DFT results

[vdW-DF3-opt2] zabuyelite (lithium carbonate) in C2/c: calculated electronic band gap = 5.04 eV [observed: optical gap = 7.5 eV (roughly, between 7.1 and 7.6 eV by the onset's assumed shape, at 295 K, by reflection electron energy loss spectroscopy)]
[B3LYP] spinel tricobalt tetroxide: bulk elastic modulus = 217 GPa [observed: bulk modulus = 190 GPa]
[PBE+D3] pseudowollastonite-type strontium metasilicate: a = 12.340 angstrom, length of lattice vector b = 7.149 angstrom, unit cell dimension c = 10.925 angstrom, interaxial angle β = 111.54 degrees [observed: a = 12.305, b = 7.129, c = 10.861 Å (single crystal, single-crystal diffraction, on the paper's own axes)]
[G0W0 and the Wannier-Mott model, for the lowest exciton, which may be dark or indirect] ScSI in Pmmn, on the r2SCAN+rVV10 structure (remark: estimated for the indirect exciton, with the direct one at 3.33 eV, and with the binding by the Wannier–Mott model): calculated optical band gap = 3.23 eV
[RPBE] Nb₂AlC MAX phase: elastic stiffness coefficient c33 = 283 GPa, elastic stiffness coefficient c44 = 134 GPa, elastic stiffness coefficient c66 = 108 GPa
[PBE] NaCl-type ytterbium arsenide: a = 5.809 angstrom [observed: a = 5.698 Å (NaCl type)]
[SCAN] A15 Cr₃Ir: Cr spin moment = 1.76 μ_B
[optB86b-vdW] RbSn₂Br₅ in I4/mcm: a = 8.337 angstrom, unit cell dimension c = 14.520 angstrom [observed: a = 8.433, c = 14.735 Å (tetragonal, (NH4)Pb2Br5 type, 295 K, neutron powder diffraction)]
[r2SCAN] CdSc2S4 in Fd-3m: a = 10.774 angstrom [observed: a = 10.733 Å (spinel)]
[BLYP] perovskite potassium copper trifluoride in I4/mcm (remark: without LO-TO splitting): maximum zone-center phonon frequency (no LO-TO splitting) = 455 1/cm
[r²SCANh] Na2W2O7 in Cmce: calculated electronic band gap = 5.26 eV
[rev-vdW-DF2] Li₃NiCoMnO₆ in C2: formation energy per atom = -1.74 eV atom⁻¹
[HSE06+D3] CaTi2O4-type magnesium chromite: calculated electronic band gap = 4.01 eV [observed: MgCr2O4 (Fd-3m): band gap = 2.98 eV (nanostructure)]
[vdW-DF3-opt2] rutile-type ferrous fluoride: mean atomic volume = 12.1 A^3/atom [observed: volume = 12.16 Å³/atom (diffraction)]
[r²SCAN+rVV10] CsLu7Se11 in Cmce: atomisation energy per atom = 5.38 eV atom⁻¹
[rVV10] Sc5Si3 in P63/mcm: formation energy per atom = -0.70 eV atom⁻¹ [observed: formation enthalpy = -719.1 kJ/mol, or -0.9316 eV/atom (solute-solvent drop calorimetry at 1473 K)]
[BEEF-vdW, with its ensemble's spread] Hf₃Ge₂ in P4/mbm: formation energy per atom = -0.65 eV atom⁻¹
[B3LYP] Ag₂PdO₂ in Immm: formation energy per atom = -0.31 eV atom⁻¹
[r²SCANh] SiS2-type beryllium bromide: calculated direct band gap = 6.89 eV
[r²SCANh] K₂FeGe₃Se₈ in P2₁: a = 7.479 angstrom, length of lattice vector b = 12.699 angstrom, unit cell dimension c = 17.756 angstrom, interaxial angle β = 97.86 degrees
[HSEsol] Tl2TeI6 in P21/c: a = 7.654 angstrom, length of lattice vector b = 8.471 angstrom, unit cell dimension c = 13.350 angstrom, interaxial angle β = 124.25 degrees [observed: a = 7.765, b = 8.174, c = 13.756 Å (X-ray powder diffraction, on the paper's own axes)]
[vdW-DF2] NaV₂O₄ in C2/c: magnetic moment = 0.43 Bohr magnetons per atom
[BLYP] zinc silicate-I: calculated direct band gap = 2.74 eV [observed: band gap = 5.4 eV (willemite)]
[r²SCAN+rVV10 with independent particles and HSE06's gap] rock-salt lead(II) telluride in Fm-3m, on the r2SCAN+rVV10 structure: high-frequency relative permittivity = 22.1 [observed: electronic permittivity = 34.3 (8e+18 carriers per cm³, 300 K, p-type, infrared reflectivity)]